DFT results

Ca$_3$Mg$_2$Cu$_2$As$_4$ [P-3m1], lattice fixed to that of Sr$_3$Mg$_2$Cu$_2$As$_4$
functional: HSE06
computed E$_g$^dir: 0.918 eV

AlBN$_2$ [P-4m2], biaxial ε$_∥$ = +1.5%, (110) plane
functional: HSE06
computed E$_g$^dir: 4.443 eV

InGa4P5 [I-4m2]
functional: r²SCAN
computed E$_g$^dir: 1.733 eV

MgPb$_2$HgTe$_4$ [Pm]
functional: HISS
computed E$_g$^dir: 1.316 eV

FrScTe$_2$ [P6$_3$/mmc]
functional: rVV10
computed E$_g$^dir: 1.027 eV

KLiNb2O6 [R3m]
functional: HSE12s
computed E$_g$^dir: 4.190 eV

hexagonal chromium disilicide, -2.4% uniaxial strain parallel to [0001]
functional: HSE06
computed E$_g$^dir: 1.411 eV
experiment: unstrained CrSi2 (P6222): smallest direct gap = 0.67 eV (optical absorption)

NaLiBe2P2 [P-3m1]
functional: HSE06
computed E$_g$^dir: 2.748 eV

PbZrF$_6$ (lead hexafluorozirconate) [Fm-3m]
functional: DD-RSH-CAM
computed E$_g$^dir: 9.928 eV

wurtzite zinc telluride [P6$_3$mc], biaxial ε$_∥$ = +1.2%, (0001) plane
functional: GW (G0W0 from r2SCAN)
computed E$_g$^dir: 2.438 eV
experiment: ZnTe (P63mc): band gap = 2.3 eV (nanostructure, micro-photoluminescence of single nanowires at room temperature)

NaCuC$_2$ [P4/mmm]
functional: HISS+SOC
computed E$_g$^dir: 2.659 eV
orientationally averaged effective hole mass (harmonic average): 1.483 mₑ
Hill shear modulus: 21.77 GPa
VRH Young's modulus: 55.97 GPa
single-crystal elastic constant C11: 44.82 GPa
single-crystal elastic constant C12: 12.75 GPa

BaCaAg2As2 [P-3m1], -2% biaxial strain in the (11-20) plane
functional: HSE06
computed E$_g$^dir: 0.536 eV
strain-induced change in total energy: 6.795 meV per atom
mean biaxial stress (tension positive): -2.265 GPa

MgCdZn$_2$Te$_4$ [P3m1]
functional: r²SCAN
computed E$_g$^dir: 1.413 eV

NaIn$_3$P$_2$Te$_2$ [P-4m2], biaxial ε$_∥$ = -2%, (001) plane
functional: HISS
computed E$_g$^dir: 1.634 eV
strain-induced change in total energy: 5.622 meV per atom
mean biaxial stress (tension positive): -1.499 GPa

ScBi$_2$SbS$_6$ [P1]
functional: WC
computed E$_g$^dir: 1.750 eV

monoclinic hafnium dioxide [P2$_1$/c]
functional: LDA
computed E$_g$^dir: 4.082 eV
experiment: smallest direct gap = 5.61 eV (monoclinic, powder, 300 K, diffuse reflectance)

Ag$_2$InGaSe$_2$Te$_2$ [C2]
functional: LDA
remark: doubtful: the gap is so narrow that the bands may be crossed or inverted
computed E$_g$^dir: 0.084 eV

GaAsO$_3$ [R3m]
functional: r2SCAN+D3(BJ)-ATM
computed E$_g$^dir: 4.275 eV

BSe (boron monoselenide) [R-3m]
functional: HSE06+D3
computed E$_g$^dir: 4.034 eV

SnGe2S6 [Fdd2]
functional: HSE06
computed E$_g$^dir: 3.449 eV

Li$_2$GeMoN$_4$ [I-4], biaxial ε$_∥$ = -1%, (001) plane
functional: r²SCAN
computed E$_g$^dir: 2.052 eV

Li$_2$ThSnSe$_4$ [P2/m], biaxial ε$_∥$ = -3%, (001) plane
functional: HSE06
computed E$_g$^dir: 1.260 eV

InAl$_2$P$_2$N [Imm2]
functional: CAM-B3LYP
computed E$_g$^dir: 4.604 eV

CsLiMgS2 [C2/m]
functional: GW (G0W0 from HSE06)
computed E$_g$^dir: 5.220 eV

B$_5$N$_2$P$_2$As [R3m]
functional: TM
computed E$_g$^dir: 0.479 eV

La$_2$O$_3$ (lanthanum(III) oxide) [Pbcn]
functional: DD-r2SCANH
computed E$_g$^dir: 6.344 eV
experiment: La2O3 (C-form, Ia-3): optical gap = 5.6 eV (film, onset of strong absorption, UV absorption edge)

InAl$_2$N$_3$ [Cmc2$_1$]
functional: PBEsol
computed E$_g$^dir: 2.245 eV

La$_4$Pd$_3$PtBi$_4$ [P-43m]
functional: r²SCAN
remark: doubtful: the gap is so narrow that the bands may be crossed or inverted
computed E$_g$^dir: 0.115 eV

half-Heusler ScRhTe
functional: HSE06
computed E$_g$^dir: 1.071 eV

NaCaLaBr6 [P3]
functional: HSE06
computed E$_g$^dir: 5.033 eV

Sr$_2$Sn [Fm-3m], lattice fixed to that of Sr$_2$Ge
functional: SCAN
computed E$_g$^dir: 0.470 eV

SrCaAgBi [F-43m]
functional: r²SCAN
remark: doubtful: the gap is so narrow that the bands may be crossed or inverted
computed E$_g$^dir: 0.181 eV